hcp Au in P6₃/mmc; r²SCAN; lowest q = 0 optical phonon frequency ν_opt (minus sign if imaginary) 36.79 cm-1
In₂AlScO₆ in R3, +1.2% (101̄0) biaxial strain; PET-OMAD-S (machine-learned potential); cell volume per atom 11.4 A^3/atom
Ga₇Te₁₀ in R32, uniaxial ε_[11̄00] = +2.4%, ε⊥ = 0; HSE06@PBE; calculated lowest direct bandgap 1.584 eV
fluorite-type CoSi₂, -0.8% (001) biaxial strain; WC; density of electronic states g(E) within roughly 0.2 eV on either side of the Fermi level 0.338 states/eV per atom; mean Fermi velocity ⟨vF⟩ 7.531 10⁵ m/s
ZrS₂ in P2₁/c, [001] axis strained uniaxially by -0.75%; PBEsol; directionally averaged hole effective mass (harmonic mean) 0.438 mₑ; strain-induced change in total energy 0.256 meV atom⁻¹; applied uniaxial stress (σ > 0 for tension) -0.461 GPa
Ge in P43212, -1.2% uniaxial strain along [110]; PBE; a 5.990 Å; cell parameter along the c axis 7.191 Å; ρ_calc 5.609 g cm⁻³; average nearest-neighbor distance 2.518 Å; shortest Ge nearest-neighbour distance 2.518 Å; longest Ge–X distance (X = first-shell neighbor) 2.550 Å [measured: Ge (γ, tP12, P43212): density 5880 kg/m³ (metastable, decompressed from high pressure); unstrained Ge (simple tetragonal st12 (Ge-III), P43212): a = 5.927, c = 6.969 Å (X-ray diffraction)]
VTaS₅ in I4mm, 1.5 GPa; PW91; density of electronic states g(E) within roughly 0.2 eV on either side of the Fermi level 0.577 states/eV per atom
Al₃GaN₄ in Cm; GLLB-SC; calculated Eg 5.44 eV [measured: Al0.75Ga0.25N (alloy, wurtzite, P63mc): band gap 5.25 eV (film, 300 K, deep-UV photoluminescence)]
omeiite (OsAs2) in Pnnm, +1.5% biaxial strain in the (010) plane; r²SCAN; cell volume per atom 17.4 A^3/atom [measured: unstrained OsAs2 (Pnnm): volume 16.66 Å³/atom (298 K, diffraction)]
CoPtNi2Si4 in Pm, +2% biaxial strain in the (001) plane, other dimensions held; GFN1-xTB (tight binding) (remark: doubtful: it relaxed to a cell whose proportions differ from the given one's by over 8%); strain-induced change in total energy 9.582 meV atom⁻¹; half-trace of the in-plane stress tensor (compression negative) 5.103 GPa
Ga₂Fe₃La₂Sm₃ in I2₁3; PBE; cell volume per atom 22.0 A^3/atom
VOCl in Pmmn; SevenNet-0+D3(BJ) (machine-learned potential) (remark: without LO-TO splitting); top zone-centre optical mode 483 cm-1
Pt₄MoTaSi₆ in Pm; LDA (remark: doubtful: it includes the strain energy of another functional's geometry); formation enthalpy -0.66 eV atom⁻¹
TaLuO₄ in I4̄m2; PBE; ρ_calc 8.079 g cm⁻³; average nearest-neighbor distance 2.019 Å; a 3.999 Å; cell parameter along the c axis 10.79 Å; Lu-site bond length averaged over the 6 nearest neighbours 2.214 Å [measured: TaLuO4 (phase not stated): density 9.75 g/cm³]
cinnabar-type HgTe, +2% (0001) biaxial strain; PBE+D3(BJ)-ATM+SOC (remark: without LO-TO splitting); top zone-centre optical mode 167 cm-1 [measured: HgTe (zinc blende, F-43m): highest zone-centre phonon 116 cm⁻¹ (film, 1.5 K, resonant Raman scattering)]
MoW₃S₈ in Imm2; r²SCAN; directionally averaged hole effective mass (harmonic mean) 0.629 mₑ
chalcopyrite MgSiN₂, 7.5 GPa; PBE; cell volume per atom 10.4 A^3/atom
BiInPd₄Y₄ in P4/m, in the unit cell of Y₄Pd₄AlBi; WC; density of electronic states g(E) within roughly 0.2 eV on either side of the Fermi level 0.592 states/eV per atom
BiO₂ in Fm3̄m; r2SCAN+rVV10; density of electronic states g(E) within roughly 0.4 eV on either side of the Fermi level 0.549 states/eV per atom
Zr₂SrBaO₆ in Cmmm; HSE06@PBE; calculated Eg 5.05 eV
Ni₃Pd₃CoMn in P4mm, uniaxial ε_[001] = +2%, ε⊥ = 0; PET-OMat-S (machine-learned potential); strain-induced change in total energy 3.191 meV atom⁻¹; applied uniaxial stress (σ > 0 for tension) 3.936 GPa
Al₂GaAs₃ in P3m1, +2% (112̄0) biaxial strain; PBEsol; calculated lowest direct bandgap 0.729 eV
AlTaO4 in Pnc2; PBEsol; Debye characteristic temperature from elastic data 541.5 K
Sb₂MnFeO₆ in R3, [0001] axis strained uniaxially by +1%; PBEsol; density of electronic states g(E) within roughly 0.2 eV on either side of the Fermi level 0.337 states/eV per atom; spin polarization near EF -100 %; maximum spin magnetic moment on a single atom 3.633 μ_B; strain-induced change in total energy 0.176 meV atom⁻¹; applied uniaxial stress (σ > 0 for tension) 0.833 GPa
GeO₂ in P2₁3; PBEsol; ρ_calc 3.584 g cm⁻³; average nearest-neighbor distance 1.754 Å; a 7.292 Å; Ge-site bond length averaged over the 4 nearest neighbours 1.762 Å [measured: GeO2 (rutile, P42/mnm): density 6.2777 g/cm³ (298 K, X-ray density)]
SrCa3F8 in Pm-3m, +1% uniaxial strain along [111]; HSE06@PBE; calculated lowest direct bandgap 9.298 eV
Cd₂BaP₂ in P3̄m1, +0.5% (112̄0) biaxial strain; PBE; ε⊥ (normal to the (112̄0) plane) -0.278 %
Co₃Mn in Pm3̄m, in the unit cell of IrCo₃; PBE; density of electronic states g(E) within roughly 0.2 eV on either side of the Fermi level 1.594 states/eV per atom; mean Fermi velocity ⟨vF⟩ 2.394 10⁵ m/s; spin polarization near EF -21.86 %
LaOCl in P4/nmm; GW (G₀W₀@PBE); calculated lowest direct bandgap 6.516 eV
Sn₂Cs₂Cl₃Br₃ in Pmmm; PET-OMat-S (machine-learned potential); formation enthalpy -1.49 eV atom⁻¹
Au₃PdSr₂Ge₄ in Ibam, Ibam chemical order, 50% hetero-pairs; optB88-vdW (remark: doubtful: it includes the strain energy of another functional's geometry); ΔE relative to the C222 configuration 0.316 meV atom⁻¹
MgCdTe₂ in P3m1, -0.8% (0001) biaxial strain; PBEsol (remark: without LO-TO splitting); top zone-centre optical mode 249 cm-1